Simulation summary

LDA predicts that a (11-20)-oriented ordered Mg0.5Zn0.5S0.5Se0.5 surface (P3m1, No. 156) (6.0 Å thick) has a calculated smallest direct gap of 2.502 eV.
LDA predicts that K2NaCl3 (I4/mmm, No. 139) has a calculated smallest direct gap of 4.419 eV.
PW91 gives a (001)-oriented rock-salt NaF surface (9.4 Å thick) a calculated smallest direct gap of 5.645 eV. As measured, bulk NaF (NaCl structure, Fm-3m) has a band gap of 12.0 eV (approximate value).
HSE06@PBE gives a (100)-oriented HgMg2SeTe2 surface (Imm2, No. 44) (6.7 Å thick) a calculated smallest direct gap of 2.320 eV.
HSE06@PBE predicts that a (110)-oriented ordered Ge0.5Si0.5C surface (I-42d, No. 122) (H-terminated 9.5 Å slab) has a calculated smallest direct gap of 3.089 eV.
HSEsol gives a (100)-oriented ordered ZnSe0.8Te0.2 surface (I-4m2, No. 119) (4.1 Å thick) a calculated smallest direct gap of 2.923 eV.
HSE predicts that a (100)-oriented rutile SnO2 surface (4.8 Å thick) has a calculated smallest direct gap of 3.455 eV. Experimentally, bulk SnO2 (P42/mnm) has a band gap of 3.6 eV (300 K, optical).
LDA gives a (100)-oriented antiferrodistortive SrTiO3 surface (10.9 Å thick) a calculated smallest direct gap of 2.585 eV. When bulk SrTiO3 (perovskite, I4/mcm) is measured, the band gap is 3.26 eV (single crystal, 3 K, optical absorption).